Nb₃Cu₂ (110) (I4/mmm) (6.9 Å thin film) was studied in DFT-r2SCAN, where its calculated band gap E_g equals 0.0 eV.
Within optB88-vdW, ZnInNO (010) (Pmc2₁) (5.8 Å thin film) (remark: doubtful: the cells may differ in a second way, such as a distortion that only some of them made, so their differences needn't come from the stated change) is found to have a calculated band gap E_g of 0.7 eV.
CaPb (110) (P4/mmm) (15.1 Å thin film) was studied in DFT-HSE06, where its calculated band gap E_g equals 0.0 eV.
Within DFT-HSE06, Ca₃Ag₂Zn (100) (Cmmm) (5.1 Å thin film) is found to have a calculated band gap E_g of 0.0 eV.
Within DFT-HSE06, a slab model of the (010) surface of TaIr₂ (approx. thickness 12 Å, Au instead of the outermost Ir) is found to have a calculated band gap E_g of 0.0 eV.
AgCu₄Al₃ (112̄0) (P3m1) (6.8 Å thin film) was studied in DFT-r2SCAN, where its calculated band gap E_g equals 0.0 eV.
CsLaTe₂ (R3̄m) was studied in HSEsol, where its calculated band gap E_g equals 2.2 eV.
Sb2SeTe2 (C2/m) was studied in r2SCAN+D3(BJ), where its calculated band gap E_g equals 0.3 eV. Experiment gives Sb2SeTe2 (R-3m) a band gap of 0.34 eV (296 K, optical transmission).
Within OFR2, BaCu₂In (R3̄m) is found to have a calculated band gap E_g of 0.0 eV.
Within DFT-HSE06, Sc₅CoNi₄ (110) (P4/mmm) (8.8 Å thin film) is found to have a calculated band gap E_g of 0.0 eV.
Sr₄O₃F₂ (C2/m) was studied in PBEsol+D3, where its calculated band gap E_g equals 3.7 eV.
The (001) surface of beta-CsBiS2 (P21/c) (7.2 Å film) was studied in HSE12s, where its calculated band gap E_g equals 2.7 eV. In experiments on bulk CsBiS2 (β, CsSbS2 type, P21/c), the band gap is 1.43 eV.